NbTa5C4 (space group P4/m, no. 83) (P = 6 GPa) was studied in CHGNet 0.3.0 (machine-learned potential) (remark: without LO-TO splitting), where its maximum zone-center phonon frequency (no LO-TO splitting) equals 555 cm⁻¹.

Within PET-OMAD-S (machine-learned potential), lead titanate (space group P2_1/m, no. 11) (remark: without LO-TO splitting) is found to have a maximum zone-center phonon frequency (no LO-TO splitting) of 771 cm⁻¹. Experimentally, PbTiO3 (tetragonal perovskite, P4mm) has a highest zone-centre phonon of 626.8 cm⁻¹ (ceramic, 300 K, unpolarised Raman).

hexagonal tungsten mononitride (space group P-6m2, no. 187) ([1-100], [11-20] shear strain component = +1.8%) was studied in hybrid DFT (HSE06) (remark: without LO-TO splitting), where its maximum zone-center phonon frequency (no LO-TO splitting) equals 498 cm⁻¹.

Within DFT (r2SCAN), B2CSe (space group I-42d, no. 122) (with the lattice vectors of B2CS) (remark: without LO-TO splitting) is found to have a maximum zone-center phonon frequency (no LO-TO splitting) of 1105 cm⁻¹.

Cu2ZnCl4 (space group I-42m, no. 121) (P = 16 GPa) was studied in DFT (r2SCAN) (remark: without LO-TO splitting), where its maximum zone-center phonon frequency (no LO-TO splitting) equals 365 cm⁻¹.

Within PET-OMAD-S (machine-learned potential), VTa2Nb2 (space group C2/m) (remark: without LO-TO splitting) is found to have a maximum zone-center phonon frequency (no LO-TO splitting) of 194 cm⁻¹.

Within MACE-MPA-0 (machine-learned potential), La2RhSe (space group P4/mmm) (remark: without LO-TO splitting) is found to have a maximum zone-center phonon frequency (no LO-TO splitting) of 152 cm⁻¹.

Within vdW-DF3-opt2, germanium ditelluride (space group Pbcn, no. 60) ([100], [001] shear strain component = +2.25%) (remark: without LO-TO splitting) is found to have a maximum zone-center phonon frequency (no LO-TO splitting) of 152 cm⁻¹.

Zn2NaCsSb2 (space group P-3m1, no. 164) was studied in DFT (PBEsol) (remark: without LO-TO splitting), where its maximum zone-center phonon frequency (no LO-TO splitting) equals 205 cm⁻¹.

Pb5SnTe6 (space group C2/m) (+1.5% biaxial strain in the (100) plane) was studied in DFT (r2SCAN) (remark: without LO-TO splitting), where its maximum zone-center phonon frequency (no LO-TO splitting) equals 105 cm⁻¹.

Within DFT (PBEsol), dicobalt carbide (space group Pnnm, no. 58) ([100] axis strained uniaxially by +2.4%) (remark: without LO-TO splitting) is found to have a maximum zone-center phonon frequency (no LO-TO splitting) of 712 cm⁻¹.

Al4N3P (space group Cm, no. 8) was studied in DFT (PBEsol) (remark: without LO-TO splitting), where its maximum zone-center phonon frequency (no LO-TO splitting) equals 642 cm⁻¹.

Zr2SSe2Te (space group Cm, no. 8) ([010] axis strained uniaxially by -0.5%) was studied in r2SCAN+D3(BJ) (remark: without LO-TO splitting), where its maximum zone-center phonon frequency (no LO-TO splitting) equals 301 cm⁻¹.

ZrHf5O6 (space group P-6, no. 174) ([1-100], [0001] shear strain component = +3%) was studied in DFT (PBEsol) (remark: without LO-TO splitting), where its maximum zone-center phonon frequency (no LO-TO splitting) equals 556 cm⁻¹.

Within DFT (PBEsol), Cd4Sr2Ba2Si3Ge (space group I4mm, no. 107) (remark: without LO-TO splitting) is found to have a maximum zone-center phonon frequency (no LO-TO splitting) of 233 cm⁻¹.

AuSbS (space group Pmn21) was studied in DFT (PBEsol) (remark: without LO-TO splitting), where its maximum zone-center phonon frequency (no LO-TO splitting) equals 286 cm⁻¹.

HfBa2S2Se2 (space group I4/mmm, no. 139) (biaxially strained by +1.2% in the (001) plane) was studied in DFT (PBEsol) (remark: without LO-TO splitting), where its maximum zone-center phonon frequency (no LO-TO splitting) equals 333 cm⁻¹.

Within DFT (r2SCAN), Hf2N2O (space group I4/mmm, no. 139) (remark: without LO-TO splitting) is found to have a maximum zone-center phonon frequency (no LO-TO splitting) of 819 cm⁻¹.

Within DFT (PBEsol), HgCd3S2Se2 (space group R3m, no. 160) ([0001], [11-20] shear strain component = +2.25%) (remark: without LO-TO splitting) is found to have a maximum zone-center phonon frequency (no LO-TO splitting) of 277 cm⁻¹.

Within hybrid DFT (HSE06), RuZr2Si2 (space group Immm, no. 71) (remark: without LO-TO splitting) is found to have a maximum zone-center phonon frequency (no LO-TO splitting) of 441 cm⁻¹.

Within DFT-LDA, clausthalite (lead selenide) (remark: without LO-TO splitting) is found to have a maximum zone-center phonon frequency (no LO-TO splitting) of 56 cm⁻¹. In the lab, it shows a zone-centre TO phonon of 44 cm⁻¹ (NaCl type, 77 K).

MgRb2GeTe4 (space group I-42m, no. 121) (biaxially strained by +0.8% in the (100) plane) was studied in DFT (PBEsol) (remark: without LO-TO splitting), where its maximum zone-center phonon frequency (no LO-TO splitting) equals 258 cm⁻¹.

Zn2BeMgO4 (space group I-42m, no. 121) was studied in PBE0 (remark: without LO-TO splitting), where its maximum zone-center phonon frequency (no LO-TO splitting) equals 651 cm⁻¹.

Within DFT (PBEsol), ZnPtLa2 (space group Amm2, no. 38) (remark: without LO-TO splitting) is found to have a maximum zone-center phonon frequency (no LO-TO splitting) of 166 cm⁻¹.

Within hybrid DFT (HSE06), RuBaAs (space group P4/nmm, no. 129) ((001)-plane biaxial strain: +2%, cell clamped out of plane) (remark: without LO-TO splitting) is found to have a maximum zone-center phonon frequency (no LO-TO splitting) of 261 cm⁻¹.

Within PET-OMAD-S (machine-learned potential), BeMg2P2 (space group P3m1, no. 156) (remark: without LO-TO splitting) is found to have a maximum zone-center phonon frequency (no LO-TO splitting) of 518 cm⁻¹.

Within DFT (PBEsol), SrZnInSi2 (space group Imm2) (remark: without LO-TO splitting) is found to have a maximum zone-center phonon frequency (no LO-TO splitting) of 331 cm⁻¹.

Sn2GeSi (space group C2, no. 5) ([100] axis strained uniaxially by +2.4%) was studied in PET-OMat-S (machine-learned potential) (remark: without LO-TO splitting), where its maximum zone-center phonon frequency (no LO-TO splitting) equals 399 cm⁻¹.

Zn2GeSiN4 (space group I-42m, no. 121) (-3% [001] uniaxial strain, lateral dimensions fixed) was studied in DFT (PBEsol) (remark: without LO-TO splitting), where its maximum zone-center phonon frequency (no LO-TO splitting) equals 807 cm⁻¹.

CMn2 (space group P-3m1, no. 164) was studied in DFT (PBEsol) (remark: without LO-TO splitting), where its maximum zone-center phonon frequency (no LO-TO splitting) equals 638 cm⁻¹.

Cu3Pt (space group Pm-3m, no. 221) ([110] axis strained uniaxially by +3%) was studied in BLYP (remark: without LO-TO splitting), where its maximum zone-center phonon frequency (no LO-TO splitting) equals 209 cm⁻¹.

Within DFT (r2SCAN), platinum monoboride (space group P-3m1, no. 164) (remark: without LO-TO splitting) is found to have a maximum zone-center phonon frequency (no LO-TO splitting) of 666 cm⁻¹.